Computed values

crystal & symmetry & case & method & remark & mean atomic volume [Å³ per atom] & experiment \\
\hline
8H-zinc sulfide & - & -3.6% biaxial strain parallel to (10-10) & DFT-HSE06 & - & 19 & unstrained ZnS (8-layer polytype, P63mc): volume 19.71 Å³/atom (diffraction) \\
rock-salt niobium carbide & Fm-3m & +2% biaxial strain parallel to (110) & PET-OMAD-S (machine-learned potential) & - & 11 & unstrained NbC (Fm-3m): volume 11.16 Å³/atom (diffraction) \\
intermetallic CaRuAl2 & P4/mmm & - & PET-OMAD-S (machine-learned potential) & - & 18 & - \\
MgGeO3 (magnesium metagermanate) & P21/m & +2.4% biaxial strain parallel to (001) & DFT (LDA) & - & 12 & unstrained MgGeO3 (C2/c): volume 10.88 Å³/atom (293 K, diffraction) \\
InAl4P5 & R3m & at 4.5 GPa & DFT-r2SCAN & - & 21 & - \\
K2Li4BiSb & Pmm2 & -1.5% uniaxial strain along [001] & DFT-HSE06 & - & 28 & - \\
Ti3Pt2Ga & P4/mmm & - & TM & - & 15 & - \\
Ga2SSe & P3m1 & - & rev-vdW-DF2 & - & 24 & - \\
intermetallic CoFePt2 & I-4m2 & - & TM & not the ground state & 13 & - \\
Zr2SnS6 (zirconium tin sulfide) & C2/m & - & DFT (LDA) & - & 22 & - \\
stannite Cu2ZnGeS4 & I-42m & - & r²SCAN+rVV10 & - & 18 & - \\
Cs3KAg2P2 (cesium potassium silver phosphide) & Pm & - & PBEsol+D3 & - & 31 & - \\
zinc-blende boron phosphide & F-43m & - & DFT (LDA) & - & 12 & volume 11.77 Å³/atom (diffraction) \\
Ca2In3GaTe8 (calcium indium gallium telluride) & Pm & - & PET-OMat-S (machine-learned potential) & - & 35 & - \\
NOP & Cc & +3% biaxial strain parallel to (001) & vdW-DF3-opt2 & - & 13 & - \\
CaZrO3 (calcium zirconate) & Cmcm & - & DFT (LDA) & - & 12 & CaZrO3 (Pm-3m): volume 12.99 Å³/atom (diffraction) \\
BeCu2S3SeSn & P1 & at 10 gigapascals & PET-MAD-S 1.6 (machine-learned potential) & - & 17 & - \\
WN (tungsten mononitride) & P63mc & - & MACE-MPA-0 (machine-learned potential) & doubtful & 10 & WN (P-6m2): volume 10.23 Å³/atom (diffraction) \\
YZrF6 (yttrium zirconium fluoride) & Fm-3m & - & MS0 & - & 20 & - \\
K3P & P63/mmc & - & DFT-PBEsol & - & 34 & - \\
CdIn4Bi4S (cadmium indium bismuth sulfide) & R3m & - & DFT-r2SCAN & - & 36 & - \\
GeRu2Sn & P4/mmm & - & optB86b-vdW & - & 15 & - \\
intermetallic SrPtGa3 & I4mm & at 5 gigapascals & DFT-PBEsol & - & 19 & - \\
TaNbN2 & P-62m & - & DFT-PBEsol & - & 11 & - \\